First-principles data

When tetragonal NaKPdH2 [I4mm] is calculated with r²SCAN, the atomic volume is 18 Å³ per atom.

We ran r²SCAN on orthorhombic ZnCd2S3 [Cmc21] and found that its atomic volume is 23 Å³ per atom.

We ran r2SCAN+rVV10 on Sc3FeO [Pm-3m] and found that its atomic volume is 16 Å³ per atom.

We ran r²SCAN on rhombohedral LiBiSSe [R3m] and found that its atomic volume is 23 Å³ per atom.

When rhombohedral SbScO3 [R3m] is calculated with SOGGA11, the atomic volume is 16 Å³ per atom.

When zinc-blende HgS is calculated with LDA, the atomic volume is 25 Å³ per atom. When it is measured, the volume is 25.05 Å³/atom (diffraction).

We ran LDA on cubic Pt2Si [Fm-3m] and found that its atomic volume is 15 Å³ per atom. Measurements on Pt2Si (I4/mmm) find a volume of 15.49 Å³/atom (diffraction).

We ran WC on tetragonal BaMg3La2 [P4/mmm] and found that its atomic volume is 32 Å³ per atom.

When CoB [Pnma] (+0.8% biaxial strain in the (001) plane) is calculated with MACE-MPA-0 (machine-learned potential), the atomic volume is 8 Å³ per atom. When unstrained CoB (Pnma) is measured, the volume is 7.86 Å³/atom (diffraction).

We ran r²SCAN on rhombohedral MgGeO3 [R32] and found that its atomic volume is 10 Å³ per atom. Experiment gives MgGeO3 (C2/c) a volume of 10.88 Å³/atom (293 K, diffraction).

When rhombohedral InGa6P7 [R3m] (pressurized to 6 GPa) is calculated with GFN1-xTB (tight binding), the atomic volume is 21 Å³ per atom.

We ran r²SCAN on monoclinic K4InI3Br2 [C2/m] (+3% uniaxial strain parallel to [010]) and found that its atomic volume is 42 Å³ per atom.

When trigonal MgCd3Hg2S6 [P3m1] is calculated with AM05, the atomic volume is 25 Å³ per atom.

We ran SevenNet-l3i5 (machine-learned potential) on cubic HgInBr [F-43m] and found that its atomic volume is 40 Å³ per atom.

When tetragonal Zn2SSe [P-4m2] is calculated with rSCAN, the atomic volume is 21 Å³ per atom.

When tetragonal Fe2PtPd [P4/mmm] (under biaxial strain of +2.4% in the (001) plane) is calculated with r²SCAN, the atomic volume is 14 Å³ per atom.

We ran GGA-PBEsol on Ca2AuGa3 [Cm] (-0.8% uniaxial strain along [001]) and found that its atomic volume is 21 Å³ per atom.

When trigonal In2GaAs3 [P3m1] is calculated with LDA, the atomic volume is 26 Å³ per atom.

When Sc2Zr2SiGe3As4 [Fmm2] is calculated with r²SCAN, the atomic volume is 19 Å³ per atom.

We ran revTPSS on trigonal Al3N2As [P3m1] and found that its atomic volume is 14 Å³ per atom.

When tetragonal BaCdCuAs2 [I-4m2] is calculated with r²SCAN, the atomic volume is 24 Å³ per atom.

When tetragonal Hf2N2O [I4/mmm] is calculated with GGA-PBEsol, the atomic volume is 17 Å³ per atom.

When ZnHfO3 [R3c] is calculated with GGA-PBEsol, the atomic volume is 11 Å³ per atom.

When tetragonal PdCu6Zn [P4/mmm] is calculated with MACE-MPA-0 (machine-learned potential), the atomic volume is 13 Å³ per atom.